- Al4SbAs3 (P-43m): PBE+D3(BJ) hole mass (harmonic mean over directions) 0.209 m_e
- Hg3In (Pmmn), (100) face, 11.4 Å thick layer: DFT (PBE) surface energy 0.15 J/m2
- Ti2CSn MAX phase, neutral Sn vacancy (V_Sn), 32-atom supercell, elemental reference states: DFT (PBE) defect formation energy 1.71 eV
- NiPt (P-6m2): DFT (PBE) net moment 0.53 μB/atom; vs measured: Ni0.5Pt0.5 (alloy, Fm-3m): saturation moment per atom = 0.22 μB (average moment per atom)
- Au6Ag (C2/m): DFT (PBEsol) lattice constant a 9.139 Å, lattice constant b 4.078 Å, lattice constant c 6.427 Å, density 18.07 g/cm³, mean distance to the nearest neighbour 2.864 Å, β of the conventional cell 98.28 °
- Cd3S2Se (Imm2): r2SCAN meta-GGA lattice constant a 4.220 Å, lattice constant b 12.66 Å, lattice constant c 5.963 Å
- Ge2CO2 (I-4m2), neutral Ge antisite on the C site (Ge_C), 25-atom supercell, elemental reference states: vdW-DF-cx (remark: doubtful: it includes the strain energy of another functional's geometry) defect formation energy 2.81 eV
- GeCS4 (I-4), In incorporated on the Ge sublattice (In_Ge), 1/5 substitution: WC (remark: doubtful: it includes the strain energy of another functional's geometry) substitution energy 0.54 eV